{"formula": "Ba2SrTi3O9", "sg": "Pmm2", "case": "+1% uniaxial deformation along [010]", "xc": "rigid-ion Morse (force field)", "remark": "doubtful", "cell volume per atom [A^3/atom]": 12.6}
{"formula": "alpha-CsCl", "sg": "Pm-3m", "xc": "PW91", "cell volume per atom [A^3/atom]": 36.6, "experiment": "volume 34.84 Å³/atom (diffraction)"}
{"formula": "In3Al2As2Sb3", "sg": "Imm2", "xc": "MACE-MPA-0 (machine-learned potential)", "cell volume per atom [A^3/atom]": 30.7}
{"formula": "HfPtGe2", "sg": "Pmn21", "xc": "r2SCAN", "cell volume per atom [A^3/atom]": 17.8}